PBEsol predicts that the (110) facet of Co₂CdSi (space group P4/mmm) (5.9 Å film) (remark: doubtful: it includes the strain energy of another functional's geometry) has a surface energy γ of 1.90 J/m².
PBEsol predicts that the (101̄0) facet of SrMg₂FeH₈ (space group P3̄m1) (3.9 Å film) (remark: doubtful) has a surface energy γ of 0.65 J/m².
HSE06@PBE predicts that the (112̄0) facet of SnSi₃ (space group R3m) (4.0 Å film, hydrogen-capped) has a computed E_g^dir of 2.721 eV.
PBEsol gives the (001) facet of In (indium) (space group I4/mmm) (14.0 Å film) an average nearest-neighbor distance ⟨d_NN⟩ of 3.210 Å, a distance between the top and bottom atomic planes of the slab of 12.21 Å and a minimum nearest-neighbour distance of 3.178 Å.
PBEsol predicts that Se replacing As in arsenopyrite iron arsenic sulfide (1 in 12) has a maximum local spin moment of 0.174 Bohr magnetons.
PBEsol predicts that an atomically thin sheet of Sn₂Ge₂Te₃Se has an average nearest-neighbor distance ⟨d_NN⟩ of 2.708 Å, a thickness between the outermost atoms of 3.073 Å, an a-axis lattice constant of 8.647 Å, a cell parameter along the b axis of 8.796 Å, an average bond length from Se to its 3 closest atoms of 2.634 Å and an average bond length from Te to its 3 closest atoms of 2.950 Å.
PBEsol gives Mg2Cd3HgTe6 (space group C2) an electron effective mass of 0.08 mₑ.
PBEsol gives the (112̄0) facet of MnFeNi (space group P3m1) (3.6 Å film) (remark: doubtful) an average nearest-neighbor distance ⟨d_NN⟩ of 2.386 Å, a distance between the top and bottom atomic planes of the slab of 2.805 Å and a minimum nearest-neighbour distance of 2.363 Å.
PET-OMAD-S (machine-learned potential) predicts that a neutral Si vacancy in Ru4Ge3Si (space group R3) (32-atom cell, from the pure elements) has a defect formation energy of 3.23 eV.
LDA predicts that the (010) facet of NiSn (space group Pnma) (9.5 Å film) (remark: doubtful: it includes the strain energy of another functional's geometry) has a surface energy γ of 1.57 J/m².
PBE predicts that the (010) facet of Pb₅S₄Se (space group C2/m) (8.6 Å film) has an E_vac − E_CBM of 3.34 eV.
MACE-MPA-0 (machine-learned potential) predicts that a neutral vacant Ga site (site 4 of 4) in InGa₄N₅ (space group R3m) (30-atom cell, from the pure elements) has a defect formation energy of 6.64 eV.
PBE+D3(BJ) gives an atomically thin sheet of HfZr₂Se₆ (space group R3̄) (1 layer) an E_f of -1.23 eV per atom.
PBEsol gives LaMnSi (space group P4/nmm) a N(E) within ~0.4 eV of E_F of 0.865 states/eV per atom, a spin polarization ratio near the Fermi energy of -46.11 % and a maximum local spin moment of 1.722 Bohr magnetons. Experiment gives it an ordered moment of 3.27 μB (powder, for Mn, 1.4 K, neutron diffraction).
PET-OMAD-S (machine-learned potential) predicts that Ba replacing Sr in SrPb₃S₂Se₂ (space group R3̄m) (1 in 4) has an energy of substitution of 0.21 eV.
LDA predicts that the (0001) facet of Y₂O₃ (yttria) (space group R3̄c) (15.2 Å film) has an E_vac − E_CBM of 1.32 eV. In the lab, Y2O3 (Ia-3) shows an electron affinity of 1.84 eV.
PBEsol gives Mg₃Zn₂O₅ (space group C2/m) (remark: without LO-TO splitting) an ω_max(Γ) of 551 1/cm.
PBEsol gives delafossite PdCoO₂ (space group R3̄m) a N(E) within ~0.2 eV of E_F of 0.170 states/eV per atom.
r2SCAN predicts that a (110)-cut slab of FeRh (iron rhodium) (about 8 Å thick, with Mg for the outermost Fe) has a net magnetization of 1.21 μB per atom.
LDA predicts that PtPdSi (space group I4̄m2) has a N(E) within ~0.2 eV of E_F of 0.431 states/eV per atom and a mean Fermi velocity ⟨v_F⟩ of 6.754 10⁵ m/s.
AM05 gives the (112̄0) facet of Ba₂N (dibarium nitride) (space group R3̄m) (9.8 Å film) a N(E) within ~0.2 eV of E_F of 0.375 states/eV per atom.
rVV10 predicts that a neutral Sb-on-Ge antisite in GeBi2Sb2Te7 (space group P3m1) (48-atom cell, from the pure elements) has a defect formation energy of 0.51 eV.
PBEsol gives In₃Ga₃P₃SbAs₂ (space group Cm) an E_f of -0.17 eV per atom.
revPBE+D3 predicts that F substituting for O in Zn4SO3 (space group P-43m) (1 in 12) (remark: doubtful: it includes the strain energy of another functional's geometry) has an energy of substitution of -0.19 eV.